Calculated properties

L10 VRh by LDA -> volume 12.9 Å³ per atom; vs experiment: volume 13.58 Å³/atom (diffraction)
Ce2Co2Si3Ge3 (space group C2) by LDA -> volume 16.3 Å³ per atom